GGA-PBEsol predicts that SnCe2S5 (Pbam, #55) ((100) in-plane biaxial strain of +1%) has a maximum site-projected spin moment of 0.602 μB. In the lab, unstrained SnCe2S5 (Pbam) shows an ordered moment of 1.15 μB (for Ce, in the basal plane, 1.8 K, SQUID magnetometry).
PBE+U predicts that Fe2Li3Si2O8 (Pc, #7) has a maximum site-projected spin moment of 4.250 μB.